DFT results

CrLiTe2 (space group No. 164) was studied in r2SCAN+rVV10, where its ρ equals 5.65 g/cm³, its energy above the lowest-energy combination of other phases equals -20 meV per atom and its cohesive energy equals 3.34 eV/atom. Ag2P2Si (space group No. 122) was studied in HSEsol, where its volume per atom equals 17.9 Å3/atom. GeHfPd (space group No. 62) was studied in r2SCAN, where its volume per atom equals 16.8 Å3/atom. Within r2SCAN+rVV10, MnI2·2H2O (space group No. 119) is found to have a total magnetic moment per atom of 0.00 μB per atom. CrF6K3 (space group No. 225) was studied in r2SCAN+U+rVV10 (remark: the magnetic order is undecided), where its total magnetic moment per atom equals 0.30 μB per atom. Within r2SCAN, NiO3Sn (space group No. 148) is found to have a total magnetic moment per atom of 0.00 μB per atom. GdO6Ra2W (space group No. 194) was studied in r2SCAN+U (remark: the magnetic order is undecided), where its site magnetic moment (max.) equals 6.79 Bohr magnetons, its magnetization equals 0.00 T and its energy change from FM to the most stable non-FM ordering equals 0.0 meV per magnetic atom. Ti2MoSbTe6 (space group P-3m1) was studied in LDA, where its theoretical VBM–CBM gap equals 0.00 eV. Within r2SCAN, AlBa2O6U (space group No. 225) is found to have a volume per atom of 13.9 Å3/atom. Within r2SCAN+rVV10, Hf5Se9Sn2Te3 (space group No. 8) is found to have a formation enthalpy of -1.20 eV/atom. Fe2O3 (space group No. 74) was studied in HSE06, where its ρ equals 4.85 g/cm³. In the lab, Fe2O3 (trigonal, R-3c) shows a density of 5240 kg/m³, or 5.24 g/cm³ (293 K). double perovskite AlH6K2Na was studied in r2SCAN, where its ρ equals 1.71 g/cm³, its energy above the lowest-energy combination of other phases equals -49 meV per atom and its cohesive energy equals 2.38 eV/atom. Within PBE, B2O5Si (space group No. 5) is found to have a ρ of 1.79 g/cm³ and a cohesive energy of 6.60 eV/atom. Within r2SCAN, Nb3Ni3SiB2 (space group P-62m) is found to have a volume per atom of 11.8 Å3/atom. Within PBE, AgO3P (space group No. 82) is found to have a theoretical lowest direct bandgap of 2.78 eV. Ba2Cr2N5 (space group C2/c) was studied in r2SCAN (remark: the magnetic order is undecided), where its site magnetic moment (max.) equals 0.25 Bohr magnetons, its magnetization equals 0.00 T, its magnitude of the spin polarization at the Fermi level equals 0.0 % and its energy change from FM to the most stable non-FM ordering equals -3 meV per magnetic atom. cubic perovskite F3KV was studied in r2SCAN, where its formation enthalpy equals -3.10 eV/atom. Within r2SCAN, NbO6Sr2Y (space group No. 225) is found to have a total magnetic moment per atom of 0.00 μB per atom. Within HSE06, I6PtTl2 (space group No. 14) is found to have a theoretical lowest direct bandgap of 1.42 eV. Within r2SCAN, Na3NbO4 (space group No. 13) is found to have a theoretical lowest direct bandgap of 4.50 eV. Ca2EuSiO5 (space group P4mm) was studied in r2SCAN, where its site magnetic moment (max.) equals 6.65 Bohr magnetons, its magnetization equals 0.76 T and its energy change from FM to the most stable non-FM ordering equals 0.0 meV per magnetic atom. Within r2SCAN, Cu3F8Hg (space group No. 12) is found to have a formation enthalpy of -1.73 eV/atom. Cd4CoI10 (space group I-4) was studied in r2SCAN+U (remark: the magnetic order is undecided), where its total magnetic moment per atom equals 0.20 μB per atom. Li2PS3 (space group No. 162) was studied in HSE06, where its theoretical lowest direct bandgap equals 3.66 eV. Measurements on Li2PS3 (trigonal P321) find a band gap of 3.74 eV (powder, diffuse reflectance spectroscopy). Within r2SCAN, Co2FeHf (space group No. 225) is found to have a bulk modulus B of 168 GPa. F2Pd (space group No. 141) was studied in PBE0, where its total magnetic moment per atom equals 0.00 μB per atom. rhombohedral BiAlO3 (space group R3c) was studied in r2SCAN, where its shear modulus μ equals 72 GPa and its Young's modulus equals 183 GPa. Within r2SCAN, LiFe2Pd6Ge4 (space group P6/mmm) is found to have a volume per atom of 15.9 Å3/atom. TlAuSe2 (space group P4/mbm) was studied in HSE06, where its total magnetic moment per atom equals 0.00 μB per atom. γ-N5P3 was studied in r2SCAN, where its total magnetic moment per atom equals 0.00 μB per atom. Rb2LiMgCl5 (space group P4/mmm) was studied in r2SCAN+rVV10, where its ρ equals 2.67 g/cm³, its energy above the lowest-energy combination of other phases equals 53 meV per atom and its cohesive energy equals 3.51 eV/atom. Within PBE, Al2BaTe4 (space group No. 125) is found to have a volume per atom of 36.3 Å3/atom. In the lab, Al2BaTe4 (P4/nbm) shows a volume of 34.77 Å³/atom (diffraction).